Simulation summary

Within r2SCAN, ZrRu2Si (Fm-3m) (-3% uniaxial strain along [001]) (remark: doubtful: the gap is so narrow that the bands may be crossed or inverted) is found to have a calculated band gap of 0.11 eV. Within TPSS, IrLiIn$_2$ (Fm-3m) is found to have a calculated band gap of 0.00 eV. Within HSE06+D3(BJ), Sn2PtS4Se2 (C2/m) (+1% biaxial strain in the (100) plane) is found to have a calculated band gap of 1.08 eV. Within r2SCAN, Ba$_2$ZrGeO$_6$ (Fm-3m) (at the lattice parameters of Ba$_2$ZrSnO$_6$) is found to have a calculated band gap of 3.46 eV. Within HSE06, BaCuSn3 (I4mm) is found to have a calculated band gap of 0.00 eV. Within HSE06, W2MoGeC4 (P3m1) is found to have a calculated band gap of 0.00 eV. Within BEEF-vdW, La$_2$Cu$_2$Zn (Immm) is found to have a calculated band gap of 0.00 eV. Within WC, Lu2HfO5 (C2/c) (on the lattice of Lu2TiO5) is found to have a calculated band gap of 4.52 eV. Within r2SCAN0+SOC, beta-HfNBr (R-3m) is found to have a calculated band gap of 3.69 eV. Within HISS, Ca2RuNiGe2 (P-4m2) is found to have a calculated band gap of 0.00 eV. Cu$_2$MnI$_4$ (I-42m) was studied in HISS, where its calculated band gap equals 3.78 eV. CdGaAsSe (R3m) (at the lattice parameters of CdInAsSe) was studied in HSE06, where its calculated band gap equals 0.32 eV. Y$_2$SnS (R-3m) was studied in HSE06, where its calculated band gap equals 0.00 eV. rhombohedral lanthanum aluminate (biaxially strained by +2.4% in the (10-10) plane, cell otherwise fixed) was studied in HSE06, where its calculated band gap equals 5.23 eV. In experiments on unstrained LaAlO3 (R-3c), the band gap is 5.6 eV (single crystal, optical measurement). calcium orthostannate (Pbam) (+1.5% (001) biaxial strain) was studied in r2SCAN+rVV10, where its calculated band gap equals 3.44 eV. Experimentally, unstrained Ca2SnO4 (Pbam) has a band gap of 5.05 eV. CaAg$_2$La (Immm) was studied in LDA, where its calculated band gap equals 0.00 eV. Within M06-SX, YPt$_2$Ag (I4/mmm) is found to have a calculated band gap of 0.00 eV. ordered Sr$_{0.25}$Ba$_{0.75}$S (R-3m) (at the lattice parameters of SrPb$_3$S$_4$) was studied in DD-RSH-CAM, where its calculated band gap equals 3.40 eV. Within r2SCAN-L, AuPt$_2$ (P-3m1) (at the lattice parameters of IrPt$_2$) is found to have a calculated band gap of 0.00 eV. Within HSEsol+SOC, LaNi2P2 (I4/mmm) (+2% biaxial strain in the (001) plane, other dimensions held) is found to have a calculated band gap of 0.00 eV. When unstrained LaNi2P2 (I4/mmm) is measured, the band gap is 0 eV (a metal, no gap). Within HSE06, BeCdSi$_2$As$_4$ (I-4) (under uniaxial strain of -2.25% in the [001] direction, other dimensions fixed) is found to have a calculated band gap of 1.78 eV. Within SCAN, ordered BaSe$_{0.25}$Te$_{0.75}$ (Cmmm) (biaxially strained by +1.6% in the (001) plane, cell otherwise fixed) is found to have a calculated band gap of 1.97 eV. CaPtSiGe$_2$ (I4mm) was studied in LDA, where its calculated band gap equals 0.00 eV. Within HSE06, Mg4YSc3Ir2 (Amm2) (-0.75% biaxial strain in the (010) plane) is found to have a calculated band gap of 0.00 eV.